| Compound | Space group | Case | Functional | Remark | Result | measured |
|---|---|---|---|---|---|---|
| W₃NbS₄Te₄ | Pm, No. 6 | - | rVV10 | - | electronic DOS in a window of about ±0.4 eV centered on the Fermi energy 0.437 states/eV per atom | - |
| Au₆Si | P4/mmm, No. 123 | Cu on the Au site (site 2 of 3), 1 in 24 | MS-B86bl | doubtful: it includes the strain energy of another functional's geometry | substitution energy -0.12 eV | - |
| hcp Ca | - | (0001) surface plane, 16.0 Å film | DFT (PBEsol) | - | calculated band-gap energy 0.00 eV | bulk Ca (Fm-3m): band gap = 0 eV (a metal, no gap) |
| SnPb₄STe₄ | Cm, No. 8 | (010) surface plane, 6.9 Å film | DFT (LDA) | - | valence band maximum below the vacuum level 4.65 eV | - |
| AuPt₅Mg₂ | Pbam, No. 55 | neutral vacancy on the Pt sublattice (site 2 of 3), 32-atom cell | DFT (r2SCAN) | - | average nearest-neighbor outward relaxation at the defect site -0.035 Å; maximum atomic displacement in the host lattice 0.139 Å | - |
| orthorhombic YFeO3 | Pnma | - | DFT (PBEsol) | - | electronic DOS in a window of about ±0.4 eV centered on the Fermi energy 0.642 states/eV per atom; spin polarization around the Fermi energy -55.80 %; maximum local spin moment 2.389 μB | - |
| YScAs | P4/nmm | (101) surface, 10.8 Å film | DFT (PBEsol) | - | vacuum work function 2.89 eV | - |
| Zn₂PtTa | P4mm, No. 99 | (110) surface plane, 6.0 Å film | HSE03+SOC | - | vacuum work function 4.51 eV | - |
| La4AsTe7 | P-4m2 | neutral As interstitial, 24-atom cell, from the pure elements | PET-OMAD-S (machine-learned potential) | doubtful: the cell's symmetry or starting geometry may have kept it from a lower structure | defect formation energy 1.88 eV | - |
| V₂Cu₃O₈ | P2₁/c, No. 14 | - | DFT (r2SCAN) | not the ground state | maximum local spin moment 0.677 μB | - |
| CrLaO₃ | R3̄c, No. 167 | - | vdW-DF2 | - | maximum local spin moment 2.484 μB | CrLaO3 (Pnma): ordered moment = 2.45 μB (for Cr, 4.2 K) |
| Cu₃Ni₃S₈ | R3̄m, No. 166 | Li on the Cu site (6-fold site), 1 in 6 | DFT (PBEsol) | - | electronic DOS in a window of about ±0.4 eV centered on the Fermi energy 0.613 states/eV per atom | - |
| SnAg₃ | - | (100)-oriented film, about 9 Å thick ({11-20} on the underlying hexagonal axes), with Pd for the outermost Ag | N12 | - | vacuum work function 4.19 eV | - |
| monoclinic NbAlO₄ | - | Ir on the Nb site, 25% Ir | hybrid DFT (HSE06) | - | calculated max. energy gap near EF 2.075 eV; calculated ε(lowest unoccupied) − ε(highest occupied) 2.075 eV; total spin magnetic moment of the cell 2 μB | - |
| RuYP | P6̄2m, No. 189 | neutral H at an interstitial site, 27-atom cell, from the pure elements | DFT (PBEsol) | - | defect formation energy 0.05 eV | - |
| Sc3Ru2Ir | P-3m1 | - | HSEsol | - | calculated band-gap energy 0.00 eV | - |
| WTi₄Ge₃ | I4/mcm, No. 140 | - | PET-OMAD-S (machine-learned potential) | - | elastic stiffness constant C44 32.30 GPa; Poisson's ratio (Voigt–Reuss–Hill average) 0.317; vL (polycrystal) 5.433 km s⁻¹; polycrystalline shear wave velocity 2.814 km s⁻¹; elastic-constant Debye temperature TD 377.4 K | - |
| FeCuSb | P4/nmm, No. 129 | (100) surface plane, 3.8 Å film | DFT (PBEsol) | - | calculated band-gap energy 0.00 eV | - |
| ZnSr₂PAs | P2₁/m, No. 11 | (100) surface plane, 7.0 Å film | SOGGA | doubtful: it includes the strain energy of another functional's geometry | E_surf 0.40 J m-2 | - |
| Pt₉NbZr₂ | P4/mmm, No. 123 | Fe on the Pt site (site 2 of 4), 1 in 18 | r²SCAN+rVV10 | doubtful: the average over energy may be far from the value at the Fermi level itself, and can even change the other way | electronic DOS in a window of about ±0.4 eV centered on the Fermi energy 0.405 states/eV per atom | - |
| D019 GaMn₃ | - | - | PBEsol+DMFT | not the ground state | largest paramagnetic-state d-shell local moment at long times 3.275 μB; largest instantaneous d-shell magnetic moment 3.501 μB | - |
| SnCa₂O₄ | Pbam, No. 55 | Sc on the Sn site, 1 in 4 | DFT (r2SCAN) | - | substitution energy -2.42 eV | - |
| Ca2Sn2AsP | - | (110) film, about 12 Å thick, with Y for the outermost Ca | HISS+SOC | - | vacuum work function 3.71 eV | - |
| Sr4Mg5La | P4/mmm | (110) surface, 11.5 Å film | DFT (r2SCAN) | - | electronic DOS in a window of about ±0.2 eV centered on the Fermi energy 1.050 states/eV per atom | - |
| Sr3Au2In7 | C2/m | Ga substituting for In (7-fold site), 1 in 21 | PET-OMat-S (machine-learned potential) | - | substitution energy 0.06 eV | - |
| Ni₃Pd | C2/m, No. 12 | - | DFT (r2SCAN) | - | K0 192 GPa | - |
| ordered Ga₀.₅Al₀.₅Se₀.₅S₀.₅ | P3̄m1, No. 164 | 2D sheet, 2 layers | HISS | - | electron affinity 4.29 eV | - |
| Sb₂OSSe | C2/m, No. 12 | 2D sheet, 2 layers | r²SCAN+D3(BJ)-ATM | - | cleavage energy 0.37 J m-2 | - |
| Ti3Cu2O | P4132 | (001) surface, 6.6 Å film | r²SCAN+rVV10 | - | E_surf 2.45 J m-2 | - |
| TlOsOCl₄ | C2/m, No. 12 | 2D sheet, 1 layer | DFT (LDA) | - | cleavage energy 0.30 J m-2 | - |
| cotunnite HfO₂ | - | Pb on the Hf site, 1 in 8 | hybrid DFT (HSE06) | doubtful: it includes the strain energy of another functional's geometry | substitution energy 9.20 eV | - |
| CuAuZr | P6̄m2, No. 187 | (112̄0) surface plane, 8.9 Å film | DFT (PBEsol) | - | electronic DOS in a window of about ±0.2 eV centered on the Fermi energy 0.975 states/eV per atom | - |